DFT results

compound, symmetry, case, measured, method, result
Ti2Rh2Co3Ni, Fmmm, +1.2% uniaxial deformation along [001], -, r2SCAN, softest optical mode frequency at q = 0 (negative if unstable) 105.8 cm⁻¹
Sn2CuIn, P4/mmm, -, -, PBEsol, softest optical mode frequency at q = 0 (negative if unstable) -50.13 cm⁻¹
MgRuZn, Imma, -, -, PET-OMat-S (machine-learned potential), softest optical mode frequency at q = 0 (negative if unstable) 76.83 cm⁻¹
calcium disulfide (CaS2), C2/c, -, -, r2SCAN+D3(BJ)-ATM, softest optical mode frequency at q = 0 (negative if unstable) 97.53 cm⁻¹; average high-frequency dielectric constant 5.919; isotropically averaged refractive index n(λ → ∞) 2.433
SrCaMgPSb, Cmc21, -, -, r2SCAN, softest optical mode frequency at q = 0 (negative if unstable) 57.03 cm⁻¹; average lattice thermal conductivity at 300 K 2.999 W/mK; orientation-averaged phonon thermal conductivity at 300 K for isotopically pure material 3.028 W/mK
GaPSe4, P-42c, -, -, rVV10, softest optical mode frequency at q = 0 (negative if unstable) 41.69 cm⁻¹
CsCl2, C2/m, -, -, r2SCAN, softest optical mode frequency at q = 0 (negative if unstable) 20.70 cm⁻¹
zircon-type yttrium orthovanadate, -, -, "thermal conductivity 9.6 W/(m K) (zircon, single crystal, along a, 300 K, undoped), thermal conductivity 8.9 W/(m K) (in the basal plane, 295 K, quasi-one-dimensional flash method), thermal conductivity 9.5 W/(m K) (single crystal, along c, undoped, approximate literature average)", PBEsol, softest optical mode frequency at q = 0 (negative if unstable) 88.90 cm⁻¹; average lattice thermal conductivity at 300 K 8.579 W/mK; basal-plane (⊥ c) lattice thermal conductivity at T = 300 K 7.537 W/mK; lattice contribution to the c-axis thermal conductivity at 300 K 10.66 W/mK; orientation-averaged phonon thermal conductivity at 300 K for isotopically pure material 8.587 W/mK
In3S2, R-3m, with the lattice vectors of Sc3S2, -, PET-OMat-S (machine-learned potential), softest optical mode frequency at q = 0 (negative if unstable) 81.30 cm⁻¹
Sn3Si5, R3m, at 2 GPa, -, PBEsol, softest optical mode frequency at q = 0 (negative if unstable) 44.85 cm⁻¹
LaNi2Ga2, I4/mmm, with the lattice vectors of LaAg2Ga2, -, r2SCAN, softest optical mode frequency at q = 0 (negative if unstable) -38.35 cm⁻¹
PdAuIn2, Fm-3m, with the lattice vectors of PdNiIn2, -, PET-OMAD-S (machine-learned potential), softest optical mode frequency at q = 0 (negative if unstable) 107.1 cm⁻¹